When InSb-I ((111) biaxial strain, ε = +1%) is calculated with DFT (PBE), the atomic volume is 37.0 Å³ per atom. Measurements on unstrained InSb (F-43m) find a volume of 34.12 Å³/atom (diffraction).
When MoH (No. 131) is calculated with DFT (PBE), the calculated density is 8.473 g/cc, the average nearest-neighbor distance ⟨dNN⟩ is 1.835 Å, the unit cell dimension a is 2.958 Å, the lattice parameter c is 4.344 Å and the average distance from the Mo site to its 4 nearest neighbors is 1.835 Å.
When CuMg₂ (No. 180) is calculated with DFT (PBE), the calculated energy gap is 0.00 eV. When CuMg2 (Fddd) is measured, the band gap is 0 eV (metallic, no gap).
When InGa₂SbAs₂ (No. 156) is calculated with DFT (PBEsol), the isotropic shear modulus μ (Hill approximation) is 29.79 GPa, the VRH Young's modulus is 75.73 GPa, the stiffness matrix element C11 is 97.02 GPa, the stiffness matrix element C12 is 33.76 GPa, the stiffness matrix element C13 is 29.73 GPa and the stiffness matrix element C33 is 116.7 GPa.
We ran Vashishta (force field) on SiO₂ (No. 33) ((001) biaxial strain, ε = +1.5%) and found that its E_strain is 1.144 meV atom⁻¹ and its direction-averaged in-plane stress σip (positive for tension) is 0.812 GPa.
We ran MACE-MPA-0 (machine-learned potential) on PbCsBr₃ (No. 38) and found that its E − E(Pm3̄m) is -12.86 meV atom⁻¹.
We ran DFT (PBE) on GeSb2Se4 (I-4m2) (at 1.5 GPa) and found that its atomic volume is 26.3 Å³ per atom.
We ran PBE+D4+SOC on CdZnS2 (P-4m2) (remark: without LO-TO splitting) and found that its highest-frequency Γ mode without LO–TO splitting is 306 1/cm.
When vacancy-ordered double perovskite PdCs₂Br₆ is calculated with r2SCAN meta-GGA, the atomic volume is 34.7 Å³ per atom.
We ran PET-OMAD-S (machine-learned potential) on Ti₅Hf₂N₇ (No. 71) ((001) biaxial strain, ε = -3.6%) and found that its atomic volume is 9.5 Å³ per atom.
We ran DFT (PBE) on α-GeTe (No. 160) and found that its calculated energy gap is 0.58 eV. When it is measured, the optical gap is 0.5 eV.
When InB₄As₅ (No. 160) is calculated with GFN1-xTB (tight binding), the atomic volume is 14.9 Å³ per atom.
When WSSe (No. 160) is calculated with PBE+D3(BJ), the unit cell dimension a is 3.218 Å, the lattice parameter c is 18.53 Å, the calculated density is 8.840 g/cc and the average nearest-neighbor distance ⟨dNN⟩ is 2.451 Å.
When Zr₂HfO₆ (No. 139) is calculated with DFT (PBE), the atomic volume is 11.1 Å³ per atom.
When Al₂PAs (No. 160) is calculated with GFN1-xTB (tight binding), the isotropic shear modulus μ (Hill approximation) is 33.59 GPa, the VRH Young's modulus is 86.64 GPa, the stiffness matrix element C11 is 122.1 GPa, the stiffness matrix element C12 is 47.34 GPa, the stiffness matrix element C13 is 38.04 GPa and the stiffness matrix element C33 is 127.5 GPa.
We ran DFT (PBEsol) on CuInIr4O8 (F-43m) and found that its density of states within about 0.4 eV of the Fermi energy is 0.317 states/eV per atom.